DFT results

Within DFT (PBEsol), NaCl-type KI is found to have a shear modulus (VRH average) of 6.25 GPa, an aggregate Young's modulus Y (VRH) of 16.10 GPa, an elastic stiffness coefficient c$_{11}$ of 31.12 GPa, an elastic stiffness coefficient c$_{12}$ of 3.47 GPa and an elastic stiffness coefficient c$_{44}$ of 3.43 GPa. When it is measured, the shear modulus is 6 GPa, the Young's modulus is 15 GPa (polycrystal, 298 K), the C11 is 27.6 GPa (NaCl structure, single crystal, 298 K, adiabatic, ultrasonic), the C12 is 4.3 GPa (rocksalt) and the C44 is 3.64 GPa (ultrasonic pulse technique).
SrAlSiH in P3m1 was studied in HSE06@PBE, where its calculated band gap equals 1.02 eV. Experimentally, it has a band gap of 0.63 eV (powder, optical absorption).
wulfenite (PbMoO$_{4}$) in I4$_{1}$/a was studied in DFT (PBEsol), where its crystallographic density D$_{x}$ equals 6.917 g/cc, its ⟨d$_{NN}$⟩ equals 1.915 Å, its a-axis lattice constant equals 5.429 Å, its c lattice constant equals 11.96 Å and its average bond length from Mo to its 4 closest atoms equals 1.780 Å. Measurements on it find a density of 6.95 g/cm³ (tetragonal 4/m, single crystal) and a = 5.435, c = 12.11 Å (wulfenite).
TiSnC2 in P-4m2 was studied in DFT (r2SCAN), where its calculated minimum direct energy gap equals 1.974 eV.